Crystal, Space group, System, Method, Result, measured
SnSb2Te4, R-3m, -, r²SCAN+rVV10, lattice parameter a 4.332 angstrom; lattice constant c 42.14 angstrom; mass density 6.348 g/cm³; average nearest-neighbor distance 3.055 angstrom; distance from tin to the closest atom in its first coordination shell 3.129 angstrom; longest Sn–neighbour distance in the first coordination sphere 3.129 angstrom, "a = 4.298, c = 41.43 Å (powder, synchrotron X-ray diffraction), density = 6.493 g/cm³ (trigonal, calculated from lattice parameters)"
zinc-blende BiIn, -, -, r²SCAN-L, N(E) within ~0.4 eV of EF 0.121 states/eV per atom, -
AlN5Sc2Y2, R3m, [1-100] axis strained uniaxially by +1%, HSE06, V/N 12 Å3/atom, -
MgZr3, P6_3/mmc, -, r²SCAN, V/N 23 Å3/atom, -